Within DFT-PBEsol, ordered InP0.75As0.25 (R3m, rhombohedral) is found to have a calculated band gap of 0.21 eV.

A (100) slab of ordered Hg0.75Zn0.25Se (I-42m, tetragonal) (thickness t = 12.0 Å) was studied in hybrid DFT (HSE06), where its calculated band gap equals 1.31 eV.

A two-dimensional crystal of CoAlCl6 (C2, monoclinic) (layer count 2) was studied in hybrid DFT (HSE06), where its calculated band gap equals 3.58 eV.

Within hybrid DFT (HSE06), Ag3AuSn2Ti2Te8 (C2, monoclinic) is found to have a calculated band gap of 0.64 eV.

Within HSE03, a (101) slab of Nb5Mo4 (I4/mmm, tetragonal) (thickness t = 12.1 Å) is found to have a calculated band gap of 0.00 eV.

Within DFT-PBEsol, Sc2MoO6 (I-42m, tetragonal) is found to have a calculated band gap of 3.07 eV.

A (110) slab of AuAg4Sn (Amm2, orthorhombic) (thickness t = 7.7 Å) was studied in hybrid DFT (HSE06), where its calculated band gap equals 0.00 eV.

The (010) surface of AgZnGaSe3 (Cm) (6.0 Å film) was studied in DFT (r2SCAN), where its calculated band gap equals 1.89 eV.

The (110) surface of Ta3Mo (Fm-3m) (9.2 Å film) was studied in hybrid DFT (HSE06), where its calculated band gap equals 0.00 eV.

Within DFT (r2SCAN), a (11-20) slab of InAu2Sb (R-3m, rhombohedral) (thickness t = 6.3 Å) is found to have a calculated band gap of 0.00 eV.

Rb3CrF6 (Fm-3m) was studied in DFT (r2SCAN), where its calculated band gap equals 3.77 eV.

The (100) surface of Pt4CuAl3 (Fmmm) (9.9 Å film) was studied in hybrid DFT (HSE06), where its calculated band gap equals 0.00 eV.

Within hybrid DFT (HSE06), a (110) slab of Ba2TbSbO6 (Fm-3m, cubic) (thickness t = 8.9 Å) is found to have a calculated band gap of 2.20 eV.

Within HISS, a (10-10) slab of Nb2FeGa3 (P63/mmc, hexagonal) (thickness t = 4.4 Å) is found to have a calculated band gap of 0.00 eV.

A film with its surfaces parallel to the (001) planes of Ir6NiGa5 (~13 Å thick ({110} of the parent cubic lattice), outermost Ga replaced by In) was studied in hybrid DFT (HSE06), where its calculated band gap equals 0.00 eV.

In experiments on Ga2Te5 (I4/m), the smallest direct gap is 1.36 eV (film, optical absorption corrected for scattering). Within rVV10, a two-dimensional crystal of digallium pentatelluride (Ga2Te5) (C2/m, monoclinic) (thickness 1 layer) is found to have a calculated band gap of 0.82 eV.

Within hybrid DFT (HSE06), a (100) slab of V2WSi2 (P4/mbm, tetragonal) (thickness t = 12.9 Å) is found to have a calculated band gap of 0.00 eV.

Within HSE06+D3(BJ), C14N2H6SeS (P1, triclinic) is found to have a calculated band gap of 2.16 eV.

Within PBEsol+SOC, a (11-20) slab of NaCeSe2 (R-3m, rhombohedral) (thickness t = 12.7 Å) is found to have a calculated band gap of 0.00 eV.

Within MGGAC, Cs4Li4Se3S (Cm, monoclinic) is found to have a calculated band gap of 3.15 eV.

In experiments on MoP2 (orthorhombic Cmc21), the band gap is 0 eV (metallic, no gap). Within LAK, molybdenum diphosphide (MoP2) (P21, monoclinic) is found to have a calculated band gap of 0.00 eV.

Experiment gives bulk Ru (P63/mmc) a band gap of 0 eV (a metal, no gap). Within hybrid DFT (HSE06), a (10-11) slab of hexagonal close-packed elemental ruthenium (thickness t = 8.2 Å) is found to have a calculated band gap of 0.00 eV.

Hf2TiSnS8 (C2/m, monoclinic) was studied in optB88-vdW, where its calculated band gap equals 0.30 eV.

Within HSEsol, a (11-20) slab of GaB2P2Sb (P3m1, trigonal) (thickness t = 9.0 Å) is found to have a calculated band gap of 0.85 eV.